Simulation summary

## CsCl-type nickel monoaluminide
PBEsol results
density of states within about 0.2 eV of the Fermi level: 0.414 states/eV per atom
mean Fermi velocity: 7.345 10⁵ m/s
shear modulus (Hill average): 77.83 GPa
Young's modulus (Hill average): 203.2 GPa
elastic constant C11: 222.9 GPa
elastic constant C12: 149.2 GPa
experiment: shear modulus = 70 GPa (single crystal, aggregate average of measured single-crystal constants), Young's modulus = 206 GPa (B2), C11 = 204.6 GPa (single crystal), C12 = 135.4 GPa (single crystal)

## zircon-type LuPO4 (space group I41/amd), at 15 GPa
PBE0@PBE results
calculated band gap: 9.46 eV
experiment: LuPO4 (I41/amd) at ambient pressure: optical gap = 8.6 eV (host exciton creation energy)

## IrAu3N (space group Pm-3m)
SevenNet-0 (machine-learned potential) results
formation energy: 1.12 eV/atom

## boron nitride (BN) (space group P-6m2)
non-SCC DFTB (tight binding) results
density of states within about 0.2 eV of the Fermi level: 0.304 states/eV per atom
mean Fermi velocity: 4.008 10⁵ m/s
energy relative to the wurtzite structure: 2426 meV/atom